Computed values

| crystal | space group | case | method | volume [A^3/atom] | expt. |
|---|---|---|---|---|---|
| MgCaO$_{2}$ | #166 | (0001)-plane biaxial strain: -2.4% | SevenNet-l3i5 (machine-learned potential) | 11 | - |
| wurtzite indium phosphide | - | (10-10)-plane biaxial strain: -1.5% | DFT-PBEsol | 25 | unstrained InP (F-43m): volume = 25.03 Å³/atom (diffraction) |
| Ni$_{5}$AuSn$_{6}$ | #148 | - | DFT-r2SCAN | 18 | - |
| delafossite CuInO2 | R-3m | - | MACE-MPA-0+D3(BJ) (machine-learned potential) | 14 | volume = 13.60 Å³/atom (diffraction) |
| SrGeN$_{2}$ | #122 | - | DFT-r2SCAN | 14 | - |
| ZrTiPd | P4/mmm | - | DFT-r2SCAN | 18 | - |
| TiV$_{2}$C$_{2}$ | #12 | - | DFT-HSE06 | 11 | - |
| Cu$_{2}$GeS$_{2}$Te | #44 | +1% [010] uniaxial strain | r2SCAN-L | 21 | - |